Calculated properties

At the r2SCAN level, hexagonal NbSi$_{2}$ shows a shear modulus of 152 GPa and a Young's modulus of 358 GPa. In experiments on NbSi2 (P6222), the shear modulus is 153.2 GPa (single crystal, resonant ultrasound spectroscopy) and the Young's modulus is 362.8 GPa (single crystal, resonant ultrasound spectroscopy).
At the r2SCAN level, LaAg$_{3}$S$_{3}$(11$\bar{2}$3) surface (R$\bar{3}$) shows a surface energy of 0.33 J/m².
According to HSE06, Cd2Sn2As3P (C2) has a calculated least direct gap of 0.44 eV and a calculated band gap with spin-orbit coupling of 0.38 eV.
At the r2SCAN level, a N interstitial defect in Ba$_{4}$Nb$_{2}$O$_{9}$ (P6$_{3}$/m) shows a change of the cell's net moment with one N atom added of 1 μB.
At the G0W0 with spin-orbit coupling level, Pb2Zr3S8 (C2/m) shows a calculated band gap of 1.92 eV.
According to r2SCAN, Ru5Pt (Cmmm) has a magnetic moment of 0.00 μB per atom.
According to PBE0, Zr$_{2}$SnO$_{6}$ (C2/m) has a calculated least direct gap of 5.57 eV, a density of 6.40 g/cm³ and an energy above competing phases of 86 meV/atom.
According to r2SCAN, Zr$_{4}$Re$_{2}$N (Fd$\bar{3}$m) has a surface energy of the lowest termination of the easiest face at the N-rich limit of 1.53 J/m².
According to a learned potential, on slabs that it relaxed and DFT didn't, Sc4RuCu3 (P4/mmm) has a mean surface energy of the equilibrium shape, from slabs that a learned potential relaxed and DFT didn't of 1.82 J/m², a share of the equilibrium shape on its main form of face, from slabs that a learned potential relaxed and DFT didn't of 29 %, a flatness of the equilibrium shape, from slabs that a learned potential relaxed and DFT didn't of 1.131, an elongation of the equilibrium shape, from slabs that a learned potential relaxed and DFT didn't of 1 and a sphericity of the equilibrium shape, from slabs that a learned potential relaxed and DFT didn't of 0.97.
According to r2SCAN, a H interstitial defect in Y$_{2}$Rh$_{3}$Al$_{9}$ (Cmcm) has a binding energy of one added H atom of 0.38 eV, a volume that one added H atom takes up of 0.8 Å³ and a change of the cell's net moment with one H atom added of 0.00 μB.
According to r2SCAN, YTh$_{3}$As$_{4}$ (Pm$\bar{3}$m) has a bulk modulus of 101 GPa.
At the r2SCAN level, Mg3NiGa3 (C2/m) shows a magnetic moment of 0.00 μB per atom.